Calculated properties

- Ta4Cr in R-3m: HSE energy of formation 0.23 eV per atom
- rhombohedral Mg$_{2}$Hg$_{3}$OTe$_{4}$ in R3m: GGA-PBEsol (remark: without LO-TO splitting) top optical phonon 396 cm⁻¹
- monoclinic La$_{2}$YCuO$_{6}$ in P2/m: AM05 volume 14.0 Å³ per atom
- monoclinic Be$_{2}$Zn$_{4}$S$_{2}$TeSe$_{3}$ in C2: r²SCAN volume 20.6 Å³ per atom
- Pt2Al in Fm-3m: GGA-PBEsol volume 15.9 Å³ per atom
- rhombohedral WCu$_{5}$ in R32, lattice fixed to that of WPt$_{5}$: vdW-DF-cx net moment 0.00 μB per atom
- trigonal SrLaCu$_{2}$P$_{2}$ in P-3m1, lattice fixed to that of SrLaPt$_{2}$P$_{2}$: SOGGA density of states within about 0.2 eV of the Fermi level 0.364 states/eV per atom
- rhombohedral GeTe, [0001]–[1-100] shear strain: +2.25%: GGA-PBEsol lowest optical phonon at the zone centre (negative if imaginary) 70.07 cm⁻¹
- orthorhombic NbNi$_{3}$ in Fmmm: DFT-LDA calculated band gap 0.00 eV
- monoclinic Sc$_{4}$CB in P2/m: HSE density of states within about 0.2 eV of the Fermi level 0.628 states/eV per atom
- trigonal Gd$_{3}$As$_{2}$Bi in P-3m1: HSE net moment 3.51 μB per atom
- orthorhombic BiMoN$_{3}$ in Cmcm, biaxial ε$_{∥}$ = -1%, (001) plane: r²SCAN lowest optical phonon at the zone centre (negative if imaginary) 19.17 cm⁻¹
- tetragonal LiBSe$_{2}$ in I-42d, pressure: 1.5 GPa: r2SCAN+D3(BJ) lowest optical phonon at the zone centre (negative if imaginary) 95.16 cm⁻¹, mean electronic relative permittivity 5.856, long-wavelength refractive index (mean over directions) 2.420, birefringence (extraordinary less ordinary index) 0.006
- trigonal SnSi$_{6}$C in P3m1, pressure: 10 GPa: GGA-PBEsol (remark: without LO-TO splitting) top optical phonon 609 cm⁻¹
- 10H-ZnS, biaxial ε$_{∥}$ = -1.6%, (0001) plane: DFT-LDA volume 18.3 Å³ per atom [measured: unstrained ZnS (10-layer polytype, P63mc): volume = 19.76 Å³/atom (diffraction)]
- C15b CaMgNi$_{4}$: HSEsol lowest optical phonon at the zone centre (negative if imaginary) 151.0 cm⁻¹
- hexagonal CuAl$_{5}$ in P-62m: r²SCAN density 3.619 g/cm³, mean distance to the nearest neighbour 2.730 Å, mean distance from the Cu site to its 12 nearest neighbours 2.770 Å
- infinite-layer SrCuO$_{2}$ in P4/mmm, biaxial ε$_{∥}$ = -0.8%, (001) plane: HSE (remark: without LO-TO splitting) top optical phonon 540 cm⁻¹ [measured: unstrained SrCuO2 (Cmcm): highest zone-centre phonon = 580 cm⁻¹ (single crystal, polarized far-infrared reflectivity fit)]
- rhombohedral CdHfO$_{3}$ in R-3: SevenNet-l3i5 (machine-learned potential) volume 13.6 Å³ per atom
- Hg2ZnSeTe2 in Imm2, -3.6% uniaxial strain along [100]: r²SCAN calculated band gap 0.00 eV
- tetragonal VF$_{5}$ in P4/n, pressure: 1.5 GPa: HSE06+D3 calculated smallest direct gap 5.377 eV
- rhombohedral Hf$_{2}$NbCN in R3m: GGA-PBEsol calculated band gap 0.00 eV
- tetragonal ZrRhAl$_{2}$ in P4/mmm: optB88-vdW density of states within about 0.2 eV of the Fermi level 0.634 states/eV per atom, mean Fermi velocity 4.274 10⁵ m/s
- rhombohedral AgIn$_{2}$BiI$_{6}$ in R3: PET-MAD-S 1.6 (machine-learned potential) lowest optical phonon at the zone centre (negative if imaginary) 29.42 cm⁻¹